Simulation summary

When the (110) surface of Li6ZnO4 [Cmcm] (against: InP) is calculated with r²SCAN (remark: from the mean of two faces 0.7 eV apart), the semi-local DFT ionization potential (IP) is 4.42 eV and the electron affinity (semilocal DFT) is 0.54 eV.
When the (20-1) surface of AlWO4 [C2/m] (against: TiO2) is calculated with r2SCAN+rVV10, the semi-local DFT ionization potential (IP) is 6.98 eV and the electron affinity (semilocal DFT) is 5.57 eV.
We ran r2SCAN+rVV10 on Cd₂PdB₂F₁₄(0001) [P-3, No. 147] and found that its semi-local DFT ionization potential (IP) is 10.60 eV and its electron affinity (semilocal DFT) is 7.98 eV.
We ran r2SCAN+rVV10 on the (011) surface of CuAlSeS [I212121] (against: water) (remark: from the mean of two faces 0.5 eV apart) and found that its semi-local DFT ionization potential (IP) is 5.52 eV and its electron affinity (semilocal DFT) is 3.70 eV.
We ran r2SCAN+rVV10 on WZrSrBaO₄N₂(010) [Cc, No. 9] and found that its semi-local DFT ionization potential (IP) is 1.52 eV and its electron affinity (semilocal DFT) is -0.01 eV.
We ran r2SCAN+rVV10 on SnYF₇(10-1) [P2₁, No. 4] (against: CdTe) (remark: the crystal distorts in a learned potential) and found that its semi-local DFT ionization potential (IP) is 10.56 eV and its electron affinity (semilocal DFT) is 4.82 eV.
We ran r2SCAN+rVV10 on Ga₁₅AgO₁₆F₁₆(110) [P2, No. 3] and found that its semi-local DFT ionization potential (IP) is 8.46 eV and its electron affinity (semilocal DFT) is 7.46 eV.
When the (001) surface of NbTcO6 [P-421m] is calculated with r2SCAN+rVV10 (remark: the crystal distorts in a learned potential), the semi-local DFT ionization potential (IP) is 7.89 eV and the electron affinity (semilocal DFT) is 6.29 eV.
We ran r2SCAN+rVV10 on PbGe₃O₈(0001) [P-3m1, No. 164] (remark: about 0.4 eV more on a face of like energy) and found that its semi-local DFT ionization potential (IP) is 6.85 eV and its electron affinity (semilocal DFT) is 5.25 eV.
When AlLaBa₂O₅(111) [Fmmm, No. 69] is calculated with r2SCAN+rVV10 (remark: the crystal distorts in a learned potential), the semi-local DFT ionization potential (IP) is 4.36 eV and the electron affinity (semilocal DFT) is 1.05 eV.
When PbLi₂TeO₆(010) [Pnn2, No. 34] is calculated with r2SCAN+rVV10, the semi-local DFT ionization potential (IP) is 8.22 eV and the electron affinity (semilocal DFT) is 6.52 eV.
When NbO₂F(10-11) [P3₁21, No. 152] is calculated with r2SCAN+rVV10, the semi-local DFT ionization potential (IP) is 9.08 eV and the electron affinity (semilocal DFT) is 6.04 eV.
We ran r2SCAN+rVV10 on Ti₂ZrPb₃O₁₂(010) [P2/c, No. 13] and found that its semi-local DFT ionization potential (IP) is 7.62 eV and its electron affinity (semilocal DFT) is 6.47 eV.
We ran r2SCAN+rVV10 on TiPb₂O₄(001) [P4₂/mbc, No. 135] (atoms: as cut, against: water) and found that its semi-local DFT ionization potential (IP) is 5.24 eV and its electron affinity (semilocal DFT) is 3.24 eV.
When the (010) surface of LaAcN2 [Pmn21] is calculated with r2SCAN+rVV10, the semi-local DFT ionization potential (IP) is 2.29 eV and the electron affinity (semilocal DFT) is 1.40 eV.
When NaGeSi₂BO₈(001) [P-1, No. 2] is calculated with r2SCAN+rVV10, the semi-local DFT ionization potential (IP) is 8.35 eV and the electron affinity (semilocal DFT) is 3.27 eV.
When Cd₇PbCl₁₂F₆(0001) [P312, No. 149] is calculated with r²SCAN, the semi-local DFT ionization potential (IP) is 8.42 eV and the electron affinity (semilocal DFT) is 6.28 eV.
When MoLiO₃(111) [P-1, No. 2] (against: TiO2) is calculated with r2SCAN+rVV10, the semi-local DFT ionization potential (IP) is 4.69 eV and the electron affinity (semilocal DFT) is 3.47 eV.
We ran r2SCAN+rVV10 on GaBiS₃(0001) [P-3m1, No. 164] (remark: about 1.1 eV more on a face of like energy) and found that its semi-local DFT ionization potential (IP) is 5.21 eV and its electron affinity (semilocal DFT) is 4.60 eV.
When the (11-20) surface of BaBON [R3c] is calculated with r²SCAN (remark: a learned potential puts a cut that couldn't be used 0.08 J/m² lower), the semi-local DFT ionization potential (IP) is 2.12 eV and the electron affinity (semilocal DFT) is -1.17 eV.
We ran r2SCAN+rVV10 on InSeO₅H(001) [P2₁/c, No. 14] (remark: about 1.3 eV more on a face of like energy) and found that its semi-local DFT ionization potential (IP) is 8.59 eV and its electron affinity (semilocal DFT) is 5.24 eV.
We ran r2SCAN+rVV10 on the (2-1-12) surface of TlSiAsO6 [P312] (remark: about 0.5 eV less on a face of like energy) and found that its semi-local DFT ionization potential (IP) is 8.40 eV and its electron affinity (semilocal DFT) is 6.40 eV.
We ran r2SCAN+rVV10 on the (001) surface of Na2LiAgP2O7 [C2221] and found that its semi-local DFT ionization potential (IP) is 5.74 eV and its electron affinity (semilocal DFT) is 2.35 eV.
When ReVZrO₈(001) [P2₁, No. 4] is calculated with r2SCAN+rVV10, the semi-local DFT ionization potential (IP) is 8.96 eV and the electron affinity (semilocal DFT) is 6.86 eV.
We ran r2SCAN+rVV10 on the (001) surface of SbO2(NO3) [P21/c] and found that its semi-local DFT ionization potential (IP) is 8.86 eV and its electron affinity (semilocal DFT) is 6.08 eV.
When the (110) surface of TiO2 [C2/m] is calculated with r²SCAN, the semi-local DFT ionization potential (IP) is 7.67 eV and the electron affinity (semilocal DFT) is 4.73 eV. Experiment gives TiO2 (P42/mnm) an ionisation energy of 8.2 eV ((110) face). Experiment gives TiO2 (phase not stated) an electron affinity of 4.8 eV (single crystal, (110) face, derived from measured work function minus bulk Fermi level depth, UPS and conductivity).
We ran r2SCAN+rVV10 on the (010) surface of NaLi2Ga2O3(BO3) [Cmc21] and found that its semi-local DFT ionization potential (IP) is 5.01 eV and its electron affinity (semilocal DFT) is 1.98 eV.
When AlSr₂O₃Cl(001) [P4/nmm, No. 129] is calculated with r2SCAN+rVV10, the semi-local DFT ionization potential (IP) is 6.13 eV and the electron affinity (semilocal DFT) is 1.89 eV.
We ran r2SCAN+rVV10 on InH₂F₅(001) [P-1, No. 2] and found that its semi-local DFT ionization potential (IP) is 10.57 eV and its electron affinity (semilocal DFT) is 4.79 eV.
When the (110) surface of AlBO3 [C2/c] is calculated with r2SCAN+rVV10, the semi-local DFT ionization potential (IP) is 7.44 eV and the electron affinity (semilocal DFT) is -0.05 eV.
We ran r2SCAN+rVV10 on Cs₂S(0001) [P6₃/mmc, No. 194] and found that its semi-local DFT ionization potential (IP) is 1.78 eV and its electron affinity (semilocal DFT) is -0.58 eV.
We ran r2SCAN+rVV10 on the (110) surface of LiTlZn2O4 [Pmn21] and found that its semi-local DFT ionization potential (IP) is 6.29 eV and its electron affinity (semilocal DFT) is 5.54 eV.